[r2SCAN] TiTaAl2 (space group C2/m): lattice parameter along the a axis = 11.91 Å, length of lattice vector b = 3.996 Å, c-axis length = 9.103 Å, mass density = 7.227 g cm⁻³, nearest-neighbor distance averaged over all atoms = 2.810 Å, β (conventional cell) = 115.9 °
[PBEsol] alpha-Ga4GeO8: lattice parameter along the a axis = 12.24 Å, length of lattice vector b = 3.016 Å, c-axis length = 9.414 Å, mass density = 5.595 g cm⁻³, nearest-neighbor distance averaged over all atoms = 1.856 Å, β (conventional cell) = 125.0 ° [measured: a = 12.169, b = 3.005, c = 9.414 Å (diffraction, on the paper's own axes)]
[PBEsol] In7P5As2 (space group R3m): lattice parameter along the a axis = 4.199 Å, c-axis length = 72.01 Å, mass density = 5.023 g cm⁻³, nearest-neighbor distance averaged over all atoms = 2.560 Å
[PBE+D3(BJ)] Sn3S5Se (space group P3m1), -1.5% equibiaxial strain in (0001): lattice parameter along the a axis = 3.640 Å, c-axis length = 17.74 Å, mass density = 4.855 g cm⁻³, nearest-neighbor distance averaged over all atoms = 2.587 Å, smallest first-neighbour distance of sulfur = 2.574 Å, largest S–ligand distance in the first coordination shell = 2.579 Å
[PBEsol] TaNbSe5 (space group I4mm), at 4 GPa: lattice parameter along the a axis = 6.808 Å, c-axis length = 10.48 Å, mass density = 4.571 g cm⁻³, nearest-neighbor distance averaged over all atoms = 2.375 Å, smallest first-neighbour distance of niobium = 2.312 Å, largest Nb–ligand distance in the first coordination shell = 2.430 Å
[PBEsol] LaInO3 (lanthanum indate) (space group R-3c), ε_[0001] = -2%, uniaxial: lattice parameter along the a axis = 5.909 Å, c-axis length = 13.66 Å, mass density = 7.277 g cm⁻³, nearest-neighbor distance averaged over all atoms = 2.181 Å, smallest first-neighbour distance of oxygen = 2.146 Å, largest O–ligand distance in the first coordination shell = 2.323 Å
[PBEsol] RuCoNiSi6 (space group I4mm), at 6 GPa: lattice parameter along the a axis = 3.737 Å, c-axis length = 16.69 Å, mass density = 5.519 g cm⁻³, nearest-neighbor distance averaged over all atoms = 2.297 Å
[PBE] Fe4Co8ZnGe3 (space group R-3m): lattice parameter along the a axis = 4.050 Å, c-axis length = 39.66 Å
[PBE+U] LiFeCO4 (space group Pnma): lattice parameter along the a axis = 9.428 Å, length of lattice vector b = 3.141 Å, c-axis length = 9.347 Å
[PBE+D3(BJ)] ordered WSe0.5Te1.5 (space group P-3m1), at 2 GPa: lattice parameter along the a axis = 3.407 Å, c-axis length = 26.45 Å, mass density = 10.36 g cm⁻³, nearest-neighbor distance averaged over all atoms = 2.651 Å, smallest first-neighbour distance of tellurium = 2.701 Å, largest Te–ligand distance in the first coordination shell = 2.708 Å
[PBEsol] willemite-II silicon nitride, at 4 GPa: lattice parameter along the a axis = 6.426 Å, mass density = 3.512 g cm⁻³, nearest-neighbor distance averaged over all atoms = 1.740 Å, minimum distance from Si to any other atom = 1.740 Å [measured: Si3N4 (β, P63/m) at ambient pressure: density 3.1 g/cm³ (ceramic, hot-pressed)]
[PBEsol] Mo6PtAl (space group Pm-3): lattice parameter along the a axis = 4.943 Å, mass density = 10.97 g cm⁻³, nearest-neighbor distance averaged over all atoms = 2.514 Å, smallest first-neighbour distance of molybdenum = 2.431 Å, largest Mo–ligand distance in the first coordination shell = 3.027 Å
[LDA] B2NP (space group R3m), -0.8% biaxial strain in the (0001) plane: lattice parameter along the a axis = 2.853 Å, c-axis length = 14.37 Å, mass density = 3.276 g cm⁻³, nearest-neighbor distance averaged over all atoms = 1.668 Å, smallest first-neighbour distance of boron = 1.563 Å, largest B–ligand distance in the first coordination shell = 1.953 Å
[PBE] Pb2HfTiO6 (space group P4/mmm), at 4 GPa: lattice parameter along the a axis = 4.062 Å, c-axis length = 8.027 Å, mass density = 9.237 g cm⁻³, nearest-neighbor distance averaged over all atoms = 2.147 Å, smallest first-neighbour distance of oxygen = 1.916 Å, largest O–ligand distance in the first coordination shell = 2.097 Å
[PBEsol] GaAlAsSb (space group Pmm2), -2.25% uniaxial strain along [100]: lattice parameter along the a axis = 4.185 Å, length of lattice vector b = 4.090 Å, c-axis length = 5.958 Å, mass density = 4.777 g cm⁻³, nearest-neighbor distance averaged over all atoms = 2.512 Å, smallest first-neighbour distance of antimony = 2.599 Å
[r2SCAN] La2Ni2In (space group P4/mbm): lattice parameter along the a axis = 7.626 Å, c-axis length = 3.868 Å, mass density = 7.529 g cm⁻³, nearest-neighbor distance averaged over all atoms = 2.799 Å, smallest first-neighbour distance of nickel = 2.534 Å, largest Ni–ligand distance in the first coordination shell = 3.052 Å [measured: a = 7.645, c = 3.891 Å (tetragonal Mo2FeB2 type, single crystal, powder XRD)]
[PBE] MnVO3 (space group R-3): lattice parameter along the a axis = 5.026 Å, c-axis length = 14.19 Å, mass density = 4.938 g cm⁻³, nearest-neighbor distance averaged over all atoms = 1.920 Å, smallest first-neighbour distance of manganese = 2.037 Å, largest Mn–ligand distance in the first coordination shell = 2.216 Å
[rev-vdW-DF2] Ge8S2Se5Te (space group Pm), +2% uniaxial strain along [100]: lattice parameter along the a axis = 8.933 Å, length of lattice vector b = 3.863 Å, c-axis length = 11.02 Å, mass density = 5.100 g cm⁻³, nearest-neighbor distance averaged over all atoms = 2.551 Å, smallest first-neighbour distance of tellurium = 2.749 Å
[PBEsol] spinel zinc gallate: lattice parameter along the a axis = 8.352 Å, mass density = 6.130 g cm⁻³, nearest-neighbor distance averaged over all atoms = 1.980 Å, smallest first-neighbour distance of zinc = 1.973 Å, largest Zn–ligand distance in the first coordination shell = 1.973 Å [measured: a = 8.334 Å (spinel, single crystal, 298 K), density 6.1544 g/cm³]
[PBE] CaYAl8 (space group Cmmm), ε_[010] = +2.4%, uniaxial: lattice parameter along the a axis = 5.935 Å, length of lattice vector b = 11.72 Å, c-axis length = 5.914 Å, mass density = 2.785 g cm⁻³, nearest-neighbor distance averaged over all atoms = 2.731 Å, smallest first-neighbour distance of yttrium = 3.218 Å
[PBE] RuCo2NiSi8 (space group C2/m), +0.5% equibiaxial strain in (010): lattice parameter along the a axis = 12.92 Å, length of lattice vector b = 3.803 Å, c-axis length = 6.716 Å, mass density = 5.128 g cm⁻³, nearest-neighbor distance averaged over all atoms = 2.329 Å, smallest first-neighbour distance of ruthenium = 2.428 Å
[r2SCAN] Ba2SrTi3O9 (space group P4/mmm): lattice parameter along the a axis = 3.970 Å, c-axis length = 11.91 Å, mass density = 5.750 g cm⁻³, nearest-neighbor distance averaged over all atoms = 2.139 Å, smallest first-neighbour distance of oxygen = 1.935 Å, largest O–ligand distance in the first coordination shell = 2.013 Å
[PBEsol] BaZrO2Cl2 (space group P4mm), at 8 GPa: lattice parameter along the a axis = 3.743 Å, c-axis length = 7.052 Å, mass density = 5.572 g cm⁻³, nearest-neighbor distance averaged over all atoms = 2.436 Å, smallest first-neighbour distance of zirconium = 2.067 Å, largest Zr–ligand distance in the first coordination shell = 2.067 Å
[PBEsol] ordered Ge2.5Si0.5N4 (space group Pm), -2.4% equibiaxial strain in (001): lattice parameter along the a axis = 7.782 Å, length of lattice vector b = 2.981 Å, c-axis length = 8.056 Å, mass density = 5.103 g cm⁻³, nearest-neighbor distance averaged over all atoms = 1.791 Å, smallest first-neighbour distance of nitrogen = 1.736 Å